First-principles data

Within GGA-PBEsol, ZrO2 in P3121 is found to have a total (electronic + ionic) dielectric constant of 5.4. When ZrO2 (phase not stated) is measured, the static permittivity is 25.
rhombohedral BaTiO3 in R3m (+1% biaxial strain in the (0001) plane) was studied in GGA-PBE, where its total (electronic + ionic) dielectric constant equals 29.8. Experiment gives unstrained BaTiO3 (trigonal perovskite, R3m) a static permittivity of 500 (173 to 203 K, approximate, below 100 MHz).
NaLiNb2O6 in R3 (at 3 GPa) was studied in GGA-PBEsol, where its total (electronic + ionic) dielectric constant equals 40.5.
Within GGA-PBE, TiSiC2 in P3m1 (on the lattice of HfSiC2) (remark: doubtful) is found to have a total (electronic + ionic) dielectric constant of 22.9.
WMoS2Se2 in P-6m2 (-4.5% biaxial strain in the (0001) plane) was studied in PBE+D3(BJ), where its total (electronic + ionic) dielectric constant equals 13.8.
Within GGA-PBE, ordered Rb0.5K0.5Cl in P4/mmm (-1.6% uniaxial strain along [001]) is found to have a total (electronic + ionic) dielectric constant of 9.0.
ZnO in P42/mnm was studied in DFT-LDA (remark: doubtful), where its total (electronic + ionic) dielectric constant equals 9.3. Experimentally, ZnO (P63mc) has a static permittivity of 8.75.
Within GGA-PBEsol, GaAl2N3 in P-3m1 (+3.6% biaxial strain in the (10-10) plane, other dimensions held) is found to have a total (electronic + ionic) dielectric constant of 42.4.
ordered Sc0.5In0.5N in P3m1 was studied in GGA-PBEsol, where its total (electronic + ionic) dielectric constant equals 13.0.
Within GGA-PBEsol, ordered Sn0.5Ge0.5O2 in I41md (+3% biaxial strain in the (001) plane, other dimensions held) (remark: doubtful) is found to have a total (electronic + ionic) dielectric constant of 55.3.
La2Si2O7 in P21/m was studied in GGA-PBEsol, where its total (electronic + ionic) dielectric constant equals 11.1.
Within GGA-PBEsol, Sr2TiSnO6 in I4/m is found to have a total (electronic + ionic) dielectric constant of 30.8.
Al3AsSb2 in P3m1 was studied in r2SCAN+D3(BJ)-ATM (remark: doubtful), where its total (electronic + ionic) dielectric constant equals 11.1.
ordered Sn0.5Si0.5O2 in F-43m was studied in GGA-PBEsol, where its total (electronic + ionic) dielectric constant equals 4.4.
Within GGA-PBEsol, MgB2ZrO6 in R-3 is found to have a total (electronic + ionic) dielectric constant of 13.1.
Na2BaMgP2O8 in P-3 (-0.75% biaxial strain in the (0001) plane) was studied in GGA-PBE, where its total (electronic + ionic) dielectric constant equals 10.6.
ZrTiCo2P2 in P-4m2 was studied in r2SCAN meta-GGA, where its total (electronic + ionic) dielectric constant equals 27.4.
Within GGA-PBE, SnGeSi4N8 in Pm is found to have a total (electronic + ionic) dielectric constant of 9.7.
SnS2 in Fd-3m was studied in PBE+D3(BJ) (remark: doubtful), where its total (electronic + ionic) dielectric constant equals 13.9. In the lab, SnS2 (P-3m1) shows a static permittivity of 6.2 (along c, infrared reflectivity).
Ga2AlPAs2 in I-4m2 (+3% biaxial strain in the (001) plane) was studied in GGA-PBE (remark: doubtful), where its total (electronic + ionic) dielectric constant equals 14.9.
YGaAl2N4 in P-42m (on the lattice of ScGaAl2N4) was studied in GGA-PBEsol, where its total (electronic + ionic) dielectric constant equals 10.4.
Within r2SCAN meta-GGA, ordered Mg0.5Zn0.5O in R-3m (-2.25% uniaxial strain along [0001], other dimensions held) is found to have a total (electronic + ionic) dielectric constant of 14.2.
Within PBE+D3(BJ), CdCl2 in R-3m is found to have a total (electronic + ionic) dielectric constant of 7.0.
NaMgAs in P4/nmm (+1.5% uniaxial strain along [001], other dimensions held) was studied in GGA-PBE (remark: doubtful), where its total (electronic + ionic) dielectric constant equals 19.4.
wurtzite AlN (at 9 GPa) was studied in r2SCAN+D4, where its total (electronic + ionic) dielectric constant equals 7.8. As measured, AlN (hexagonal, P63mc) at ambient pressure has a static permittivity of 8.5.
rock-salt MgTe was studied in GGA-PBEsol, where its total (electronic + ionic) dielectric constant equals 22.3. Experimentally, MgTe (β, wurtzite, P63mc) has a static permittivity of 6.1.
Li2TaNbS6 in R3 (+2% biaxial strain in the (0001) plane) was studied in GGA-PBE (remark: doubtful), where its total (electronic + ionic) dielectric constant equals 77.1.
Within GGA-PBEsol, wurtzite AlAs (+1.5% shear strain between [0001] and [11-20]) is found to have a total (electronic + ionic) dielectric constant of 11.6. Measurements on unstrained AlAs (F-43m) find a static permittivity of 10.06 (300 K, derived from the measured refractive index).
Ge2SiN4 in Cc (-1% uniaxial strain along [010]) was studied in r2SCAN meta-GGA, where its total (electronic + ionic) dielectric constant equals 10.2.
LiGaO2 in I41/amd was studied in GGA-PBEsol, where its total (electronic + ionic) dielectric constant equals 20.8. When LiGaO2 (Pna21) is measured, the static permittivity is 8.5 (for longitudinal-wave transducer element).
Within PBE+D3(BJ), CdI2-type SnSe2 (remark: doubtful) is found to have a total (electronic + ionic) dielectric constant of 22.1. Experimentally, it has a static permittivity of 23.2 (in the basal plane, infrared reflectivity).
YScInN3 in Imm2 was studied in GGA-PBEsol, where its total (electronic + ionic) dielectric constant equals 52.8.